{"formula": "post-perovskite Fe2O3", "case": "under biaxial strain of +2.4% in the (010) plane", "xc": "DFT-r2SCAN", "average volume per atom [Å^3/atom]": 9.9, "expt.": "unstrained Fe2O3 (R-3c): volume 10.06 Å³/atom (diffraction)"}
{"formula": "Ni5Cu", "sg": "P-6m2", "case": "under biaxial strain of +1.5% in the (0001) plane", "xc": "DFT-r2SCAN", "average volume per atom [Å^3/atom]": 10.9}